First-principles data

crystal & space group & system & theory & remark & calculated band gap [eV] & experiment \\
\hline
ScNbRuFe & F-43m & - & LDA & - & 0.00 & - \\
Rb3K3OTe2 & Fmm2 & - & HSE06 & - & 2.11 & - \\
CrMnAl & I4mm & - & HISS & - & 0.00 & - \\
SnGe2C & R3m & +1% (0001) biaxial strain & HSE06 & - & 0.00 & - \\
Cd4HgTe5 & I-4m2 & - & HSE06 & - & 1.12 & Cd4HgTe5 (alloy, F-43m): band gap = 1.05 eV (300 K, optical transmission) \\
PbTe & P63/mmc & - & r2SCAN & - & 1.38 & PbTe (rock salt, Fm-3m): band gap = 0.31 eV (300 K) \\
Zn2GeO4 & Imma & - & PBEsol & - & 1.05 & Zn2GeO4 (R-3): band gap = 4.4 eV (powder, diffuse reflectance) \\
HfTiSn & I4mm & - & optB88-vdW & - & 0.00 & - \\
Zn5S2Se3 & R3m & - & HSE06 & - & 2.52 & ZnS0.4Se0.6 (alloy, F-43m): band gap = 2.83 eV (film, optical transmittance) \\
Ra2AuInO4 & P4/mmm & -0.75% (110) biaxial strain & B3PW91 & doubtful: the step to a band edge, which was taken from another method's bands, may not hold here & 3.11 & - \\
Ta3MoW4 & Cmmm & - & PBEsol & - & 0.00 & - \\
Ti3MoRh2 & P4/mmm & - & r2SCAN & - & 0.00 & - \\
SrAg2AlGe & C2 & - & r2SCAN & - & 0.00 & - \\
Cs3AuBr2 & Immm & - & AM05 & - & 3.36 & - \\
LaYAl2In2 & P-3m1 & same cell size and shape as LaYZn2In2 & HSE06 & - & 0.00 & - \\
LiSi2As3 & Imm2 & - & PBEsol & doubtful: the gap is so narrow that the bands may be crossed or inverted & 0.03 & - \\